DFT results

compound, symmetry, case, functional, result, expt.
ZnMgSSe, No. 6, "(1,1) superlattice", DFT-PBE, volume 23.3 Å³ per atom, -
PtCoFe₂, No. 47, -, DFT-PBEsol, net magnetic moment μ 1.81 μB/atom, -
SnIn₃PdCuAu₂, No. 6, "(2,2) superlattice", PET-OMAD-S (machine-learned potential), volume 19.2 Å³ per atom, -
NiPtSiGe, No. 6, "(1,1) superlattice", DFT (LDA), E_form -0.53 eV per atom, -
NiFeSeTe, No. 156, "(3,3) superlattice", DFT-PBE, crystal density 7.686 g/cm³; average nearest-neighbor distance 2.539 Å; lattice constant a 3.930 Å; lattice constant c 15.56 Å; average distance from Fe to its 8 nearest neighbors 2.603 Å; average distance from Ni to its 8 nearest neighbors 2.615 Å, -
GaS, -, sheet, DFT (LDA), calculated smallest valence-to-conduction band gap at the same k-point 2.493 eV, -
RhYAs, No. 109, -, DFT-PBEsol, volume 19.4 Å³ per atom, -
Ta₂LaCeSe₂, No. 99, -, DFT-PBE, average DOS within approximately ±0.4 eV of the Fermi level 1.586 states/eV per atom, -
A15 Nb3Ga, Pm-3n, -, PET-MAD-S 1.6 (machine-learned potential), volume 17.4 Å³ per atom, volume 17.21 Å³/atom (diffraction)
AlPt₄La₂GeSi₂, No. 99, "(1,1) superlattice", MACE-MPA-0 (machine-learned potential), volume 19.2 Å³ per atom, -
AgPt, P4/mmm, 1 + 1 superlattice, DFT-PBEsol, orientationally averaged unscreened plasma frequency 6.916 eV; intraband plasma frequency ω_p (E ∥ ab) 7.644 eV; Drude plasma frequency for light polarized along c 5.161 eV; direction-averaged ρλ 8.242 10⁻¹⁶ Ω m²; ρ_0λ within the basal plane 6.686 10⁻¹⁶ Ω m²; c-axis resistivity–mean free path product 15.42 10⁻¹⁶ Ω m², -
rock-salt CdTe, No. 225, -, DFT-PBE, volume 28.8 Å³ per atom, CdTe (F-43m): volume 34.01 Å³/atom (diffraction)